DFT results

1. powellite (CaMoO₄): PBE+D3 ε(0) 11.7 [expt.: static permittivity 10.79]
2. rutile ZnF₂: DFT (LDA) ε(0) 7.8
3. GdScO₃ (Pnma, No. 62): PBE+D3 ε(0) 28.6 [expt.: static permittivity 23.8 (capacitance at room temperature)]
4. trirutile ZnTa₂O₆: PBE0 ε(0) 38.7 [expt.: ZnTa2O6 (Pbcn): static permittivity 38 (ceramic, 298 K)]
5. K₂Mo₃O₁₀ (C2/c, No. 15): HSE06+D3 ε(0) 8.1 [expt.: static permittivity 5.6 (ceramic, microwave frequency, sintered at 520 °C)]
6. Sr₂InNbO₆ (P2₁/c, No. 14): PBE0 ε(0) 25.9 [expt.: Sr2InNbO6 (phase not stated): static permittivity 26 (ceramic, microwave frequency)]
7. montebrasite (LiAl(PO₄)(OH)): r2SCAN+D3 ε(0) 6.8
8. CoNb₂O₆ (Pbcn, No. 60): HSE06+D3 (remark: D3 may have made this false) ε(0) 22.8 [expt.: static permittivity 33 (298 K, component 33, at 5-500 kHz)]
9. Sr₂CuO₂Br₂ (I4/mmm, No. 139): r2SCAN+D3, with HSE06's ε∞ ε(0) 8.7
10. α-SnSe (Pnma): B3LYP ε(0) 14.0 [expt.: static permittivity 45 (orthorhombic, distorted NaCl)]
11. Ba2TbNbO6 (I4/m): revPBE ε(0) 67.2 [expt.: Ba(Tb0.5Nb0.5)O3 (alloy, perovskite): static permittivity 39 (ceramic, at microwave frequencies)]
12. X2-Y₂SiO₅ (C2/c, No. 15): BLYP ε(0) 12.2 [expt.: static permittivity 10.96 (middle principal value, infrared generalized ellipsometry)]